{"compound": "ordered Zr0.5Hf0.5C", "space_group": "#123", "method": "LDA", "D(E) averaged from about 0.2 eV below to about 0.2 eV above E_F [states/eV per atom]": 0.140}
{"compound": "GaBAs2", "space_group": "#115", "system": "under uniaxial strain of -2.4% in the [110] direction", "method": "PBE", "strain energy E_s [meV atom⁻¹]": 3.885, "uniaxial stress (+ tensile, − compressive) [GPa]": -2.737}
{"compound": "ordered Al0.25Ga0.75P", "space_group": "#215", "method": "PBEsol", "computed band gap [eV]": 1.48}
{"compound": "ScGaAl2N4", "space_group": "I-4", "method": "PET-OMat-S (machine-learned potential)", "bulk modulus K [GPa]": 166}
{"compound": "Ga2InN3", "space_group": "#119", "method": "PBEsol", "electron band mass [m0]": 0.09}
{"compound": "ordered Mg0.5Zn0.5S", "space_group": "#115", "method": "PBEsol", "speed of sound (shear waves, polycrystal) [km s⁻¹]": 2.813, "θ_D from the mean sound velocity [K]": 341.8}
{"compound": "GaBP2", "space_group": "R3m", "system": "+1.5% uniaxial strain along [11-20]", "method": "PBE", "strain energy E_s [meV atom⁻¹]": 2.004, "uniaxial stress (+ tensile, − compressive) [GPa]": 2.570}
{"compound": "cubic ReO3", "method": "PET-OMAD-S (machine-learned potential)", "minimum optical phonon frequency ω_min at the Γ point (imaginary modes negative) [cm^-1]": 358.3}
{"compound": "PtTe", "space_group": "P63/mmc", "method": "PBEsol", "electrical resistivity at 300 K [μΩ·cm]": 24.1}
{"compound": "B3 ZnO", "system": "+2.4% strain along [110], no Poisson relaxation", "measured": "unstrained ZnO (zinc blende, F-43m): band gap 3.27 eV", "method": "PBE+D3(BJ)", "computed smallest direct gap [eV]": 0.593}
{"compound": "δ′-NbN", "space_group": "P63/mmc", "measured": "volume 10.55 Å³/atom (diffraction)", "method": "PBE", "cell volume per atom [A^3/atom]": 10.7}
{"compound": "Ge2SiC", "space_group": "#115", "system": "(001) in-plane biaxial strain of +1.5%", "method": "GFN1-xTB (tight binding)", "computed band gap [eV]": 0.00}